With r2SCAN meta-GGA, we obtain for Ni4Zr3Sb4 (I-42m) a G-modulus of 69 GPa and an elastic modulus of 172 GPa.
With r2SCAN meta-GGA, we obtain for the (010) facet of ZnZr4O2 (Cmcm) a work function φ of 3.38 eV.
With AFQMC on the volume (with the RPA's size correction), we obtain for thortveitite-type In2Ge2O7 (C2/m) a B_AFQMC of 145.6 GPa, a V0 (AFQMC) of 12.87 Å³ per atom and an AFQMC volume correction of -0.8 %. Experimentally, it has a volume of 12.54 Å³/atom (diffraction).
With r2SCAN meta-GGA, we obtain for Ru2Bi5O12 (C2/m) a cell volume per atom of 14.4 Å³ per atom.
With r2SCAN meta-GGA, we obtain for CsLi2O3H3 (P21/m) a G-modulus of 16 GPa and an elastic modulus of 39 GPa.
With r2SCAN meta-GGA, we obtain for the (20-21) facet of Ir3LaGe2 (P6/mmm) a work function φ of 4.07 eV.
With r2SCAN meta-GGA, we obtain for CoY2Se (Cmcm) a maximum local magnetic moment of 1.57 Bohr magnetons, a net magnetization of 0.00 T, an abs(P(EF)) of 0.00 % and a min(E_non-FM) − EFM of -54 meV per magnetic atom.
Calculations on Mo3Zn2O8 (P63mc) with G₀W₀@r²SCAN, before the exciton yield a computed Eg (G0W0, no excitonic correction) of 2.90 eV.
With r2SCAN meta-GGA, we obtain for PdMn2VP2 (Pmc21) a ρ_calc of 6.64 g/cm^3, an energy relative to competing phases of 80 meV atom⁻¹, an energy of cohesion of 4.27 eV/atom and a total density of states (TDOS) at EF of 0.24 per eV per atom.
With r²SCAN+rVV10, we obtain for MnMg4Te5 (I-4) (remark: the magnetic order is undecided) a maximum local magnetic moment of 4.42 Bohr magnetons, a net magnetization of 0.18 T and a min(E_non-FM) − EFM of -1 meV per magnetic atom.
Calculations on half-Heusler BiNiSc with r²SCAN+rVV10 yield a net magnetic moment μ of 0.00 Bohr magnetons per atom.
Calculations on MnRb2F5 (P4/mmm) with r²SCAN+U yield a ρ_calc of 3.52 g/cm^3 and an energy relative to competing phases of -7 meV atom⁻¹.
With r2SCAN meta-GGA, we obtain for the (001) surface of Cu2HgSnTe3Se (Cm) an E_surf of 0.28 J/m2.
Calculations on Ni2Mn (Cmmm) with r2SCAN meta-GGA (remark: the magnetic order is undecided) yield a net magnetic moment μ of 1.62 Bohr magnetons per atom.
Calculations on FeC2O4·2H2O (C2/c) with r²SCAN+rVV10 yield a cell volume per atom of 9.1 Å³ per atom. In experiments on it, the volume is 9.97 Å³/atom (293 K, diffraction).
Calculations on the (310) facet of NiFe4 (I4/m) with r2SCAN meta-GGA yield an E_surf of 2.41 J/m2.
With r²SCAN+rVV10, we obtain for the (0001) facet of SnSb2Te4 (R-3m) an E_surf of 0.16 J/m2.
Calculations on AgCd2AlTe4 (I-42m) with HSE06 hybrid DFT yield a computed energy band gap of 1.83 eV.
Calculations on Cr3Sc2Si4 (P41212) with r2SCAN meta-GGA yield a cell volume per atom of 14.5 Å³ per atom.
With r2SCAN meta-GGA, we obtain for alpha-B2O3 a ρ_calc of 2.53 g/cm^3 and an energy of cohesion of 6.72 eV/atom. As measured, B2O3 (P3121) has a density of 2.56 g/cm³ (B2O3-I (hexagonal)) and a cohesive energy of 6.4718 eV per atom (hexagonal, 0 K).
Calculations on KTm2Cu3Se5 (Cmcm) with r²SCAN+rVV10 yield a ΔHf of -1.31 eV/atom.
With r2SCAN meta-GGA, we obtain for double perovskite TaAlSr2O6 (Fm-3m) a net magnetic moment μ of 0.00 Bohr magnetons per atom.
With r2SCAN meta-GGA, we obtain for the (001) facet of SrCaO4 (P4/mmm) an E_surf of 0.27 J/m2.
Calculations on AlWCo2 (Fm-3m) with r2SCAN meta-GGA yield a ΔHf of -0.19 eV/atom.
Calculations on Ga4GeS4 (Pa-3) with HSE06, with r²SCAN's spin-orbit correction yield a computed bandgap of the PV cell absorber of 2.83 eV.
With r2SCAN meta-GGA, we obtain for Co2MgSi (P4/mmm) a ρ_calc of 6.01 g/cm^3, an energy relative to competing phases of 60 meV atom⁻¹, an energy of cohesion of 4.17 eV/atom and a total density of states (TDOS) at EF of 0.23 per eV per atom.
With r²SCAN+rVV10, we obtain for CsSe4 (P21/c) a bulk elastic modulus of 18 GPa.
With r2SCAN meta-GGA, we obtain for Sr3OTe2 (Pnma) a net magnetic moment μ of 0.00 Bohr magnetons per atom.
With r²SCAN+D4, we obtain for the (001) surface of C12TeF10 (P21) an E_surf of 0.09 J/m2.
With r²SCAN+rVV10, we obtain for InZn2PN4 (Pmn21) a net magnetic moment μ of 0.00 Bohr magnetons per atom.
With r2SCAN meta-GGA, we obtain for Au4Sb2O5 (Pnna) a G-modulus of 22 GPa and an elastic modulus of 56 GPa.
Calculations on YCo4B (P6/mmm) with r2SCAN meta-GGA yield a ρ_calc of 7.54 g/cm^3, an energy relative to competing phases of 57 meV atom⁻¹, an energy of cohesion of 5.08 eV/atom and a total density of states (TDOS) at EF of 0.57 per eV per atom.